Simulation summary

compound	space group	system	functional	result	measured
AlIn5Pd3	P3m1, trigonal	-	MACE-MPA-0 (machine-learned potential)	frequency of the lowest Γ-point optical mode (negative values denote imaginary frequencies) 39.68 cm⁻¹	-
cubic calcium titanium trioxide	-	-	MACE-MPA-0+D3(BJ) (machine-learned potential)	V/N 12 Å³ per atom	CaTiO3 (Pnma): volume 11.18 Å³/atom (diffraction)
PbCaRu2O6	I-42m	-	r²SCAN	formation energy -1.6 eV atom⁻¹	-
AlScYN3	Pm, monoclinic	-	r²SCAN	V/N 12 Å³ per atom	-
GePb5	P3m1	-	SCAN	DOS within ~0.2 eV of EF 0.247 states/eV per atom	-
Zn3CdO4	-	freestanding sheet	GGA-PBE	calculated energy band gap 1.0 eV	-
WCaBa2S6	I4/m, tetragonal	-2% biaxial strain in the (001) plane	GGA-PBE	strain-induced change in total energy 5.928 meV per atom; average of the two in-plane principal stresses (tension taken as positive) -1.921 GPa	-
TiHfN2	Pmmn, orthorhombic	-0.75% biaxial strain in the (001) plane	WC	calculated energy band gap 0.0 eV	-